We ran HSE12 on zinc hafnium oxide (Zn2HfO4) (Pbam) and found that its calculated widest gap near the Fermi level is 4.981 eV and its calculated gap between filled and empty levels is 4.981 eV.

We ran M06-HF on Cd3SeTe2 (P2) and found that its calculated widest gap near the Fermi level is 6.148 eV and its calculated gap between filled and empty levels is 6.148 eV.

We ran OFR2 on antimony incorporated on the tin sublattice in Mg2Sn2GeO8 (C2/m) (1 out of 4) and found that its calculated widest gap near the Fermi level is 1.741 eV and its calculated gap between filled and empty levels is 0.000 eV.

We ran PBE0 on Cd4HgZnS6 (P3m1) and found that its calculated widest gap near the Fermi level is 2.329 eV and its calculated gap between filled and empty levels is 2.329 eV.

When a neutral niobium vacancy defect in Rb2NbSeCl5 (I4mm) (36-atom supercell) is calculated with PBEsol (remark: doubtful), the calculated widest gap near the Fermi level is 0.619 eV.

We ran r2SCAN+D3(BJ) on a neutral selenium vacancy defect (site 3 of 5) in MgZn5SSe5 (Cm) (36-atom supercell) and found that its calculated widest gap near the Fermi level is 2.228 eV and its calculated gap between filled and empty levels is 2.228 eV.

We ran PBEsol on beryllium cadmium zinc telluride (BeCd2Zn5Te8) (R3m) and found that its calculated widest gap near the Fermi level is 0.965 eV and its calculated gap between filled and empty levels is 0.965 eV.

When a neutral Mg interstitial in KMgAuSe2 (P2/c) (30-atom cell) is calculated with RS-DDH, the calculated widest gap near the Fermi level is 2.872 eV and the calculated gap between filled and empty levels is 2.872 eV.

We ran HSE06 on Ga7PAs2Sb4 (Imm2) and found that its calculated widest gap near the Fermi level is 0.817 eV and its calculated gap between filled and empty levels is 0.817 eV.

When Mo substituting for Al in Al2O3 (Pbcn) (6.25% Mo) is calculated with DD-r2SCANH, the calculated widest gap near the Fermi level is 5.970 eV, the calculated gap between filled and empty levels is 5.970 eV and the net spin moment of the cell is 3 μB. When undoped Al2O3 (α, R-3c) is measured, the band gap is 8.8 eV (direct).

We ran HSE06 on a neutral oxygen vacancy defect (next to 1 Mg and 5 Zn) in magnesium zinc oxide (MgZn3O4) (Cmmm) (32-atom supercell) and found that its calculated widest gap near the Fermi level is 2.180 eV and its calculated gap between filled and empty levels is 2.180 eV. In the lab, MgZn3O4 (alloy, P63mc) shows a band gap of 3.83 eV (film, optical absorption).

When bismuth incorporated on the sulfur sublattice in orthorhombic AgCNS (1 out of 8) is calculated with HSE06, the calculated widest gap near the Fermi level is 2.034 eV and the calculated gap between filled and empty levels is 0.000 eV. Measurements on AgCNS (C2/c) find a band gap of 3.4 eV (powder, nanostructure, diffuse reflectance).

We ran LDA on a neutral cadmium vacancy defect (next to 2 S and 2 Se) in Cd2Zn4S3Se3 (Pmm2) (24-atom supercell) and found that its calculated widest gap near the Fermi level is 1.101 eV and its calculated gap between filled and empty levels is 0.000 eV.

We ran HSE06 on zinc incorporated on the aluminum sublattice (site 2 of 5) in In3Al5PAs7 (Cm) (1 out of 15) and found that its calculated widest gap near the Fermi level is 1.394 eV and its calculated gap between filled and empty levels is 0.000 eV.

When fluorine incorporated on the oxygen sublattice (site 2 of 5) in K2N2O5 (P1) (1 out of 20) is calculated with HSE06, the calculated widest gap near the Fermi level is 3.207 eV, the calculated gap between filled and empty levels is 3.207 eV, the net spin moment of the cell is 1 μB and the largest spin moment on one atom is 0.310 μB.

We ran r2SCAN on a neutral fluorine vacancy defect (site 2 of 2) in post-perovskite NaNiF3 (30-atom supercell) (remark: not the ground state; doubtful: two programs disagree under PBEsol) and found that its calculated widest gap near the Fermi level is 1.359 eV and its calculated gap between filled and empty levels is 1.359 eV.